DFT results

Crystal  Symmetry  Case  Functional  Remark  Result  experiment
ZrTaW2N4  P2/m  at 2.5 GPa  PBE  -  electronic density of states near the Fermi level (within about 0.2 eV) 0.511 states/eV per atom  -
Nb2CS2  -  sheet, ε_xx = +3%, other strain components zero, x ∥ shortest lattice vector  r2SCAN  -  electronic density of states near the Fermi level (within about 0.2 eV) 0.293 states/eV per atom  -
CdSn3S4  P4mm  -  PBEsol  doubtful  electronic density of states near the Fermi level (within about 0.2 eV) 0.114 states/eV per atom  -
RuNi  P4/mmm  +3% [001]/[100] shear strain  WC+SOC  -  electronic density of states near the Fermi level (within about 0.2 eV) 1.389 states/eV per atom; Fermi velocity averaged over the Fermi surface 3.585 10⁵ m/s  -
NbSnS4  P-3m1  -  rev-vdW-DF2  -  electronic density of states near the Fermi level (within about 0.2 eV) 0.381 states/eV per atom  -
VTiSi2  Cmmm  under uniaxial strain of +3% in the [001] direction  PBEsol  -  electronic density of states near the Fermi level (within about 0.2 eV) 0.648 states/eV per atom; Fermi velocity averaged over the Fermi surface 3.240 10⁵ m/s; σ_uniaxial (tensile > 0) 4.360 GPa  -
MgFeSn2H6  Amm2  -  PBEsol  -  electronic density of states near the Fermi level (within about 0.2 eV) 0.278 states/eV per atom; spin polarisation near the Fermi level -34.90 %; largest on-site spin moment 1.590 μ_B  -
MgZrBi2  R-3m  under uniaxial strain of +1% in the [0001] direction  PBE  -  electronic density of states near the Fermi level (within about 0.2 eV) 0.462 states/eV per atom; Fermi velocity averaged over the Fermi surface 4.801 10⁵ m/s  -
CsCl-type osmium monosilicide  -  -  LAK  doubtful  electronic density of states near the Fermi level (within about 0.2 eV) 0.127 states/eV per atom  -
AuCd3  Pm-3m  (001) biaxial strain, ε = -0.8%  vdW-DF-cx  -  electronic density of states near the Fermi level (within about 0.2 eV) 0.283 states/eV per atom  -
AlPt  R-3m  -  PBE  -  electronic density of states near the Fermi level (within about 0.2 eV) 0.272 states/eV per atom; Fermi velocity averaged over the Fermi surface 9.654 10⁵ m/s  -
MgW  Cmmm  (010) biaxial strain, ε = -3%  WC  -  electronic density of states near the Fermi level (within about 0.2 eV) 0.553 states/eV per atom  -
Fe2PtNi  Pmm2  (010) biaxial strain, ε = -1.5%  LDA  -  electronic density of states near the Fermi level (within about 0.2 eV) 0.899 states/eV per atom; Fermi velocity averaged over the Fermi surface 2.937 10⁵ m/s; spin polarisation near the Fermi level -24.90 %; largest on-site spin moment 2.564 μ_B; strain energy per atom 8.258 meV atom⁻¹; avg. in-plane stress (+ = tension) -7.931 GPa  -
CoCuC2  Amm2  at 3 GPa  PBE  doubtful: the run may have ended in a false, metastable or unconverged electronic or spin state  electronic density of states near the Fermi level (within about 0.2 eV) 0.580 states/eV per atom; Fermi velocity averaged over the Fermi surface 2.892 10⁵ m/s  -
VZr2S2Se4  C2/m  -  PBE+D3(BJ)  -  electronic density of states near the Fermi level (within about 0.2 eV) 0.534 states/eV per atom; spin polarisation near the Fermi level 78.39 %; largest on-site spin moment 1.177 μ_B  -
InTe (indium(II) telluride)  P6_3/mmc  -  PBE+D3(BJ)  -  electronic density of states near the Fermi level (within about 0.2 eV) 0.342 states/eV per atom; Voigt–Reuss–Hill shear modulus 24.12 GPa; E_Hill 61.38 GPa; Hill-averaged Poisson ratio 0.273; longitudinal wave speed c_L in a polycrystal 3.382 km/s; transverse wave speed c_T in a polycrystalline solid 1.891 km/s  -
C15 ZrNi2  -  -  PBE  -  electronic density of states near the Fermi level (within about 0.2 eV) 1.036 states/eV per atom  -
Mn2FePtNi4  Pmm2  (010) biaxial strain, ε = +1.5%  r2SCAN  -  electronic density of states near the Fermi level (within about 0.2 eV) 0.605 states/eV per atom; spin polarisation near the Fermi level -42.10 %; largest on-site spin moment 3.665 μ_B  -
Sn4Se3S3Te2  -  sheet  LDA  -  electronic density of states near the Fermi level (within about 0.2 eV) 0.236 states/eV per atom  -
NiAl (nickel monoaluminide)  R-3m  initial structure: CuPt type  PBE  -  electronic density of states near the Fermi level (within about 0.2 eV) 0.402 states/eV per atom; Fermi velocity averaged over the Fermi surface 6.262 10⁵ m/s; Voigt–Reuss–Hill shear modulus 60.93 GPa; E_Hill 160.0 GPa; elastic tensor component C11 218.6 GPa; elastic tensor component C12 98.66 GPa  NiAl (B2, Pm-3m): shear modulus 71.5 GPa (298 K); NiAl (Pm-3m): Young's modulus 188 GPa
δ-niobium(III) nitride  -  -  LDA  -  electronic density of states near the Fermi level (within about 0.2 eV) 0.495 states/eV per atom; Fermi velocity averaged over the Fermi surface 8.235 10⁵ m/s; energy difference ΔE with respect to the I41md phase 166.3 meV atom⁻¹  -
Fe7Ni  Im-3m  -  LDA  -  electronic density of states near the Fermi level (within about 0.2 eV) 1.157 states/eV per atom; spin polarisation near the Fermi level -13.28 %; largest on-site spin moment 2.431 μ_B  -
VCr2Sn  Fm-3m  -  WC  doubtful  electronic density of states near the Fermi level (within about 0.2 eV) 0.401 states/eV per atom; Fermi velocity averaged over the Fermi surface 1.790 10⁵ m/s; spin polarisation near the Fermi level -75.82 %; largest on-site spin moment 1.814 μ_B  -
Sn2SiC  R3m  -  rev-vdW-DF2  -  electronic density of states near the Fermi level (within about 0.2 eV) 0.408 states/eV per atom; Fermi velocity averaged over the Fermi surface 6.952 10⁵ m/s  -